Calculated properties

Compound; Space group; Case; experimental value; Functional; Remark; Result
monoclinic GeSe2Sr2Te2; P2_1/m; -; -; r2SCAN+rVV10; -; "D_calc 5.11 g/cm³; E_hull (compound itself excluded from the hull) 43 meV per atom; cohesive energy (E_coh) 3.96 eV atom⁻¹"
monoclinic Al2GaN3; Cm; (101) slab; -; HSE06, as a correction to r2SCAN; -; "electron affinity χ calculated with HSE06 1.87 eV; HSE06 ionisation potential (IP) for the lowest-energy facet 6.59 eV"
orthorhombic GePtSc; Pnma; -; -; r2SCAN meta-GGA; -; average volume per atom 17 Å³ per atom
chalcopyrite ZGP; -; Zn vacancy (V_Zn); -; r2SCAN, against HSE06's band edges; -; "depth of the donor charge transition level from the CBM 1.52 eV; acceptor transition level relative to the valence band maximum 0.37 eV; min(ET − EV, EC − ET) for the deepest defect level 0.37 eV"
orthorhombic aluminium oxyiodide; Pca2_1; -; -; r2SCAN+rVV10; -; average volume per atom 23 Å³ per atom
monoclinic ordered Ba0.75Sr0.25Ag; Pm; (201) slab; -; r2SCAN meta-GGA; -; surface energy σ 0.5 J/m^2
monoclinic trilead diarsenate; P2_1/c; (100) slab; -; r2SCAN meta-GGA; -; "CBM depth below vacuum (semi-local functional) 1.92 eV; VBM depth below vacuum (semi-local functional) 5.85 eV"
cubic BeNiP; F-43m; -; -; r2SCAN meta-GGA; -; "shear modulus 23 GPa; Young's modulus E 65 GPa"
monoclinic O4SnZr; P2/c; -; -; r2SCAN0; -; calculated E_gap 6.6 eV
Ta4Tc; I4/m; -; -; r2SCAN meta-GGA; 61% if the elements aren't told apart; dominant facet family's share of the equilibrium crystal shape (ECS) area 35 %
cubic CMn3Zn; Pm-3m; -; ordered moment 1.6 μB (cubic, for Mn, ferromagnetic cubic phase, between 233 K and 380 K); r2SCAN meta-GGA; the magnetic order is undecided; "largest site-resolved magnetic moment 3.07 μB; absolute DOS spin polarization at EF 12 %; energy by which FM order is favored over the best competing order 1 meV per magnetic atom"
cubic GeLi2Zn; F-43m; (110) slab; -; r2SCAN+rVV10; -; surface energy σ 0.8 J/m^2
orthorhombic AsInSe; Pbam; -; -; r2SCAN+rVV10; -; "donor level depth EC − ED (hydrogenic model) 18.5 meV; donor Bohr radius 33.6 Å; total (electronic + ionic) dielectric constant ε0 for screening of a point charge 11.6"
hexagonal NiO3Ra; P6_3/mmc; (10-10) slab; -; r2SCAN+U; -; "Ead of H2O on a metal(loid) cation -0.97 eV; Ead of NH3 on a metal(loid) cation -0.60 eV; cation-site adsorption energy of H2O relative to that of NH3 -0.38 eV"
α-PbO2-type germanium oxide; Pbcn; -; GeO2 (P42/mnm): volume 9.21 Å³/atom (diffraction); GGA-PBEsol; -; average volume per atom 9 Å³ per atom
tetragonal dizirconium silicide; I4/mcm; (112) slab; -; GGA-PBEsol; -; surface energy σ 2.2 J/m^2
CsCl-type AlIr; -; (110) slab; -; RPBE; -; "oxygen adsorption energy calculated with the RPBE functional 0.04 eV; RPBE adsorption energy of OH -0.09 eV; E_ads(O) − E_ads(OH) (RPBE) 0.13 eV"
orthorhombic BiS2Sc4; Cmcm; (110) slab; -; r2SCAN meta-GGA; -; work function φ 3.5 eV
Mg4CdAl3Cr4S16; P2/m; -; -; HSE06 hybrid DFT; the magnetic order is undecided; net magnetization 0.0 Bohr magnetons per atom
monoclinic ditin trioxide; P2_1/c; -; -; HSE06 hybrid DFT; -; calculated E_gap 2.6 eV
monoclinic Al2Bi5O12; C2/m; -; -; r2SCAN meta-GGA; -; "D_calc 8.57 g/cm³; E_hull (compound itself excluded from the hull) 76 meV per atom; cohesive energy (E_coh) 4.44 eV atom⁻¹; D(EF) 0.30 per eV per atom"
Nb3Te4S2; C2/m; -; -; vdW-DF3-opt2; -; calculated E_gap 0.0 eV
orthorhombic Cu4LaSi2; Cmmm; (010) slab; -; r2SCAN meta-GGA; -; surface energy σ 1.4 J/m^2
hexagonal AgRa; P6_3/mmc; -; -; r2SCAN+rVV10; -; formation energy from the elements -0.2 eV atom⁻¹
hexagonal Ge2Nb3; P6_3/mcm; -; -; r2SCAN meta-GGA; -; net magnetization 0.0 Bohr magnetons per atom
YHf2N3; C2/m; -; -; r2SCAN meta-GGA; -; calculated E_gap 0.0 eV
Ti3Zn2N; P4132; -; -; r2SCAN meta-GGA; -; average volume per atom 13 Å³ per atom
tetragonal CoGeLa; P4/nmm; spin-unpolarized; -; r2SCAN meta-GGA; -; "D_calc 7.25 g/cm³; cohesive energy (E_coh) 4.72 eV atom⁻¹; D(EF) 0.73 per eV per atom"
ScNi3Si2; C2/m; (11-3) surface; -; r2SCAN meta-GGA; -; work function φ 4.6 eV
SnSiO3; P2/c; -; -; r2SCAN+rVV10; -; "shear modulus 36 GPa; Young's modulus E 87 GPa"
cubic Al4GdLa; F-43m; (110) slab; -; r2SCAN meta-GGA; -; work function φ 3.8 eV
tetragonal Ba3O5Sn; P4/ncc; -; -; r2SCAN meta-GGA; -; "D_calc 5.87 g/cm³; E_hull (compound itself excluded from the hull) 90 meV per atom; cohesive energy (E_coh) 5.15 eV atom⁻¹"